Calculations on Rh2Au3 [#139] with hybrid DFT (HSE06) yield a theoretical energy gap of 0.00 eV.
Calculations on La5Au [#123] with AM05 yield a theoretical energy gap of 0.00 eV.
Calculations on TaHfVN3 [#174] with r2SCAN+SOC yield a theoretical energy gap of 0.00 eV.
Calculations on Hf3Ni [P4/mmm] with LDA+SOC yield a theoretical energy gap of 0.00 eV.
With DFT (r2SCAN), we obtain for ZnCd2Al2Se6 [P1] a theoretical energy gap of 2.07 eV.
With r2SCAN+D3(BJ), we obtain for Sn3Ge2C [#119] a theoretical energy gap of 0.00 eV.
Calculations on marcasite-type RuN2 with HSEsol yield a theoretical energy gap of 0.00 eV.
Calculations on InAl4As4Sb [#119] (in the unit cell of GaAl4As4Sb) with PBEsol+SOC yield a theoretical energy gap of 0.77 eV.
Calculations on Pd3PtGeSi3 [#99] with DFT (PBEsol) yield a theoretical energy gap of 0.00 eV.
Calculations on ScAl5N6 [#115] ((110) in-plane biaxial strain of +0.8%) with evGW@r2SCAN yield a theoretical energy gap of 4.54 eV.
With hybrid DFT (HSE06), we obtain for HgIn2Se4 [#111] a theoretical energy gap of 1.47 eV. As measured, HgIn2Se4 (I-4) has a band gap of 1.45 eV.
With DFT (r2SCAN), we obtain for Y2O2Se [#139] a theoretical energy gap of 2.62 eV.